With r²SCAN, we obtain for a two-dimensional (2D) nanosheet of AsTaSe4 (remark: doubtful) an electron affinity χ of 5.27 eV.

Calculations on monoclinic Zr4N4SO (space group Cm) (in the Ti4N4SO lattice) with PBE yield an average nearest-neighbor distance of 2.043 angstrom and an average first-shell bond length around the Zr site of 2.024 angstrom.

Calculations on rhombohedral PbMgS2 (space group R3m) (under an applied pressure of 4 GPa) with LDA yield a ΔV/V_0 of -7.635 %.

Calculations on monoclinic ordered W0.2Mo0.8S2 (space group Cm) (+3% (100) biaxial strain) with PET-OMat-S+D3(BJ) (machine-learned potential) yield a mean atomic volume of 18.3 Å³ per atom.

With SevenNet-l3i5 (machine-learned potential), we obtain for Cs2IBr (space group Fm-3m) a min. optical phonon freq. at Γ (imag. as negative) of 37.57 cm^-1.

With PBE, we obtain for rhombohedral LiAgBi2O6 (space group R32) a calculated VBM–CBM gap of 0.00 eV.

With PET-OMat-S (machine-learned potential), we obtain for rhombohedral Zr3TaC4 (space group R-3m) (remark: without LO-TO splitting) a highest optical phonon frequency at Γ of 673 cm^-1.

Calculations on tetragonal YMn4Sn8 (space group I4/mmm) with PBE yield a formation energy from the elements of 0.05 eV atom⁻¹.

With r2SCAN+rVV10, we obtain for rhombohedral Co3PtSi4 (space group R3) a mean atomic volume of 11.4 Å³ per atom.

Experiment gives GeO2 (P42/mnm) a volume of 9.23 Å³/atom (diffraction). Calculations on α-PbO2-type germanium(IV) oxide with PBE yield a mean atomic volume of 9.7 Å³ per atom.

Calculations on rhombohedral Nb2CN (space group R-3m) (+1.5% (10-10) biaxial strain) with PBE yield a density of states N(E) averaged over approximately E_F ± 0.2 eV of 0.317 states/eV per atom and a Fermi-surface average of v_F of 7.095 10⁵ m/s.

With LDA, we obtain for trigonal B3N2Sb (space group P3m1) a density of states N(E) averaged over approximately E_F ± 0.2 eV of 0.169 states/eV per atom.

With PBE, we obtain for orthorhombic Fe2Ga (space group Cmmm) (in the Fe2Sn lattice) a magnetic moment per atom of 0.00 μ_B/atom.

Calculations on a two-dimensional (2D) nanosheet of Zr2VWSe8 (both in-plane lattice constants changed by +1.2%) with PBE (remark: not the ground state) yield a density of states N(E) averaged over approximately E_F ± 0.2 eV of 0.589 states/eV per atom and a spin polarization near the Fermi level of 37.95 %.

With optB88-vdW, we obtain for a two-dimensional (2D) nanosheet of HfZrSiGeTe8 a calculated lowest direct bandgap of 0.830 eV.

Calculations on A15 trivanadium silicide (space group Pm-3n) (-1% (001) biaxial strain) with PBEsol yield a density of states N(E) averaged over approximately E_F ± 0.2 eV of 1.426 states/eV per atom.